First-principles data

When YCuTe2 (low-temperature trigonal, P-3m1) is measured, the band gap is 0.6 eV (ceramic). At the BLYP level, YCuTe2 [Cm] shows a calculated bandgap of 0.88 eV. According to RPA@r2SCAN, TiNiCuIn [F-43m] has a heat of formation of -0.30 eV atom⁻¹.